## Pt2Te3 in R-3m, no. 166
PBE+D3(BJ) results
density of states within about 0.2 eV of the Fermi level: 0.283 states/eV per atom

## ordered In0.5Ga1.5O3 in R3, no. 146
GGA-PBE results
density: 6.435 g/cm³
mean distance to the nearest neighbour: 1.978 Å
lattice constant a: 5.197 Å
lattice constant c: 13.90 Å
mean distance from the Ga site to its 6 nearest neighbours: 2.044 Å

## LuTaO4 in I-4m2, no. 119
WC results
hole mass (harmonic mean over directions): 2.550 m_e

## PbV5Ge6 in P3m1, no. 156, constrained to the PbSi5Ge6 lattice
GGA-PBE results
remark: doubtful
magnetic moment: 0.06 μB per atom

## Sn3SSe2 in P-3m1, no. 164
GGA-PBEsol results
volume: 25.4 Å³ per atom

## Hf3Si3N8 in Pm
GGA-PBE results
density: 6.416 g/cm³
mean distance to the nearest neighbour: 1.833 Å
lattice constant a: 7.943 Å
lattice constant b: 3.181 Å
lattice constant c: 8.334 Å
β of the conventional cell: 115.9 °

## PtNi3Ge2Si2 in Pm
DFT-LDA results
density of states within about 0.4 eV of the Fermi level: 0.301 states/eV per atom

## GaSe, sheet
PBE+D3 results
ionization energy: 5.81 eV

## WTi3Te8 in P-6m2, no. 187
rVV10 results
lowest optical phonon at the zone centre (negative if imaginary): 11.95 cm⁻¹

## AlB3N4 in P-4m2, no. 115, (110)-plane biaxial strain: -1.5%
GGA-PBE results
volume: 6.9 Å³ per atom

## BeAl in R-3m, no. 166
revPBE results
formation energy: 0.24 eV per atom

## ordered Si1.5Ge1.5N4 in Pm, no. 6, (001)-plane biaxial strain: -2.25%
GGA-PBE results
remark: doubtful: it includes the strain energy of another functional's geometry
energy relative to the unstrained cell: 25.80 meV/atom

## Bi2Sb4Se2Te7 in C2/m
PET-MAD-S 1.6+D3(BJ) (machine-learned potential) results
volume: 32.3 Å³ per atom

## Hg2Cd in I4/mmm, no. 139
MACE-MPA-0 (machine-learned potential) results
remark: doubtful: it relaxed to a cell whose proportions differ from the given one's by over 8%; without LO-TO splitting
highest zone-center phonon: 72 cm⁻¹

## MoReSe4 in P-6m2, no. 187
rVV10 results
lattice constant a: 3.379 Å
lattice constant c: 12.91 Å
density: 7.781 g/cm³
mean distance to the nearest neighbour: 2.564 Å

## PtNi2Cu in P-6m2
PET-OMat-S (machine-learned potential) results
lowest optical phonon at the zone centre (negative if imaginary): 67.87 cm⁻¹

## Zn2SSe in P3m1
Stillinger-Weber (force field) results
volume: 21.3 Å³ per atom

## GaAlPBi in Ima2, no. 46
PET-OMat-S (machine-learned potential) results
bulk modulus: 51 GPa

## ScAlO3 in R-3c, no. 167
GGA-PBEsol results
density: 4.228 g/cm³
mean distance to the nearest neighbour: 1.912 Å
lattice constant a: 5.124 Å
lattice constant c: 12.43 Å
mean distance from the Sc site to its 3 nearest neighbours: 2.028 Å
lab value: ScAlO3 (perovskite, Pnma): density 4.28 g/cm³

## ThIrZn in P-62m, no. 189
GGA-PBEsol results
volume: 19.9 Å³ per atom

## HfNbCo2Si2 in Pmc21, no. 26
SevenNet-0 (machine-learned potential) results
volume: 14.0 Å³ per atom

## NaCaLaCl6 in P312, no. 149
GGA-PBE results
bulk modulus: 24 GPa

## Co3NiFe4 in Im-3m, no. 229
EAM (force field) results
lowest optical phonon at the zone centre (negative if imaginary): 75.05 cm⁻¹

## wurtzite GaP in P63mc, no. 186
HSE06@PBE results
calculated smallest direct gap: 2.030 eV
lab value: GaP (P63mc): band gap 2.19 eV (nanostructure, film, 10 K, photoluminescence excitation)